{"formula": "cubic manganese monogermanide (MnGe)", "sg": "P213", "case": "+3% uniaxial deformation along [001]", "xc": "HSE", "magnetization M [μB/atom]": 1.42, "expt.": "unstrained MnGe (cubic B20 (FeSi type), P213): saturation moment per atom 1 μB (ceramic, high-field magnetisation)"}
{"formula": "tetragonal Pd2PuSi2", "sg": "I4/mmm", "case": "(110) biaxial strain, ε = +2.4%", "xc": "GGA-PBEsol", "magnetization M [μB/atom]": 0.00}
{"formula": "Pd3FePt4", "sg": "P4/mmm", "xc": "GGA-PBEsol", "magnetization M [μB/atom]": 0.46}
{"formula": "tetragonal MnLaSb2", "sg": "P4/nmm", "xc": "EV93", "magnetization M [μB/atom]": 0.00}
{"formula": "cubic GaNiIrLi", "sg": "F-43m", "case": "with the lattice vectors of MgIrNiGa", "xc": "r2SCAN-L", "magnetization M [μB/atom]": 0.00}
{"formula": "monoclinic AlFeLa2O6", "sg": "C2/m", "case": "(001) biaxial strain, ε = +1%", "xc": "GGA-PBEsol", "magnetization M [μB/atom]": 0.50}
{"formula": "tetragonal Ga3Co4Ge", "sg": "P4/mmm", "xc": "GGA-PBEsol", "magnetization M [μB/atom]": 0.18}
{"formula": "tetragonal GaInCo2Ir2Hf2", "sg": "P-4m2", "xc": "GGA-PBEsol", "magnetization M [μB/atom]": 0.25}
{"formula": "tetragonal CoMn3Y2Ge4", "sg": "P-4m2", "xc": "r²SCAN", "magnetization M [μB/atom]": 1.22}
{"formula": "tetragonal FeLuNO", "sg": "P4/mmm", "case": "↑↑ spin arrangement", "xc": "r²SCAN", "magnetization M [μB/atom]": 1.00}
{"formula": "rhombohedral InFe6Si", "sg": "R-3m", "xc": "GGA-PBEsol", "magnetization M [μB/atom]": 1.40}
{"formula": "tetragonal Mn2LuBaO6", "sg": "P4/mmm", "xc": "HSE", "magnetization M [μB/atom]": 0.70}
{"formula": "cubic elemental iron (Fe)", "sg": "Fm-3m", "xc": "r²SCAN", "remark": "doubtful", "magnetization M [μB/atom]": 2.83, "expt.": "Fe (Im-3m): saturation moment per atom 2.22 μB (from saturation magnetisation)"}
{"formula": "CrMn2Co", "sg": "Fm-3m", "xc": "rSCAN", "remark": "doubtful: the run may have ended in a false, metastable or unconverged electronic or spin state", "magnetization M [μB/atom]": 2.82}
{"formula": "hexagonal FeGe", "sg": "P6/mmm", "xc": "PBEsol+SOC", "magnetization M [μB/atom]": 0.64, "expt.": "FeGe (cubic B20, P213): saturation moment per atom 0.5 μB"}
{"formula": "tetragonal MnTbSb2", "sg": "P4/nmm", "case": "(001) biaxial strain, ε = +1.2%", "xc": "HSE", "magnetization M [μB/atom]": 1.62}